Within r²SCAN, CdO (cadmium oxide) (Fm-3m, no. 225) (remark: doubtful: so small a gap may close between the k-points) is found to have a theoretical band gap of 0.09 eV. In experiments on CdO (Fm-3m), the band gap is 0.84 eV (100 K, thermoreflectance).
Within HSE, YScB2S6 (R-3, no. 148) is found to have a theoretical band gap of 2.79 eV.
HfSiO4 (hafnium silicate) (F-43m, no. 216) ((001) in-plane biaxial strain of -1.5%) was studied in GGA-PBEsol, where its theoretical band gap equals 5.72 eV. In experiments on unstrained HfSiO4 (amorphous), the band gap is 6.0 eV.
Within DFT-LDA, ZnSiO3 (C2/m) (+3% uniaxial strain along [010], other dimensions held) is found to have a theoretical band gap of 2.46 eV.